* Y7Sc (Fm-3m): r²SCAN maximum local spin magnetic moment μ_spin within a sphere 0.84 Bohr magnetons
* cobalt metagermanate (R-3): r²SCAN+U maximum local spin magnetic moment μ_spin within a sphere 2.58 Bohr magnetons; vs measured: CoGeO3 (C2/c): ordered moment = 2.86 μB (single crystal, for Co, 3 K, single-crystal neutron diffraction)
* MnPd7Au4 (P-1): r²SCAN maximum local spin magnetic moment μ_spin within a sphere 4.28 Bohr magnetons
* niobium disulphide (P1): r²SCAN+rVV10 maximum local spin magnetic moment μ_spin within a sphere 0.41 Bohr magnetons
* messelite Ca2Fe(PO4)2·2H2O: r²SCAN+U maximum local spin magnetic moment μ_spin within a sphere 3.52 Bohr magnetons
* EuPdIn (Pnma): r²SCAN maximum local spin magnetic moment μ_spin within a sphere 6.79 Bohr magnetons, energy by which the best altermagnetic configuration is favored over the best non-altermagnetic one -2.6 meV per magnetic atom
* VFeNiGa (F-43m): r²SCAN maximum local spin magnetic moment μ_spin within a sphere 2.10 Bohr magnetons
* Mg2Co2P (P4/mbm): r²SCAN maximum local spin magnetic moment μ_spin within a sphere 1.14 Bohr magnetons
* GdMg (P4/mmm): r²SCAN maximum local spin magnetic moment μ_spin within a sphere 7.53 Bohr magnetons
* Ta2MnAl3 (P6_3/mmc): r²SCAN maximum local spin magnetic moment μ_spin within a sphere 2.97 Bohr magnetons, energy by which the best altermagnetic configuration is favored over the best non-altermagnetic one -47 meV per magnetic atom
* TlCrGeCl6 (P312): r²SCAN+U+rVV10 maximum local spin magnetic moment μ_spin within a sphere 2.73 Bohr magnetons
* BaCr6S8 (R-3): r²SCAN maximum local spin magnetic moment μ_spin within a sphere 2.91 Bohr magnetons
* Re2OBr8 (P-1): r²SCAN+rVV10 maximum local spin magnetic moment μ_spin within a sphere 0.61 Bohr magnetons
* Gd2GeO5 (C2/c): r²SCAN maximum local spin magnetic moment μ_spin within a sphere 6.85 Bohr magnetons, energy by which the best altermagnetic configuration is favored over the best non-altermagnetic one -0.9 meV per magnetic atom
* Sr3OsO6 (P-1): r²SCAN maximum local spin magnetic moment μ_spin within a sphere 0.86 Bohr magnetons
* SrRu3O9 (P21/m): r²SCAN maximum local spin magnetic moment μ_spin within a sphere 1.02 Bohr magnetons, energy by which the best altermagnetic configuration is favored over the best non-altermagnetic one -24 meV per magnetic atom
* Ba3RuO6 (P2_1/c): r²SCAN maximum local spin magnetic moment μ_spin within a sphere 1.05 Bohr magnetons, energy by which the best altermagnetic configuration is favored over the best non-altermagnetic one -20 meV per magnetic atom
* SrMn2V2O8 (I4_1cd): r²SCAN+U maximum local spin magnetic moment μ_spin within a sphere 4.11 Bohr magnetons, avg. spin splitting (VBM − 1 eV to VBM) 0.004 eV, average spin splitting in the lowest 1 eV of unoccupied states 0.004 eV, energy by which the best altermagnetic configuration is favored over the best non-altermagnetic one 0.9 meV per magnetic atom
* La12GeSi5 (Immm): r²SCAN maximum local spin magnetic moment μ_spin within a sphere 0.15 Bohr magnetons
* Mn2Au3 (C2/m): r²SCAN maximum local spin magnetic moment μ_spin within a sphere 4.19 Bohr magnetons
* Cr2PdAu6 (C2/m): r²SCAN maximum local spin magnetic moment μ_spin within a sphere 3.72 Bohr magnetons
* MnOs2O8 (P-1): r²SCAN+rVV10 maximum local spin magnetic moment μ_spin within a sphere 3.55 Bohr magnetons
* K4CoP2S8 (P-1): r²SCAN+rVV10 maximum local spin magnetic moment μ_spin within a sphere 1.05 Bohr magnetons
* TlCrHfSe4 (P2/m): r²SCAN+rVV10 maximum local spin magnetic moment μ_spin within a sphere 2.92 Bohr magnetons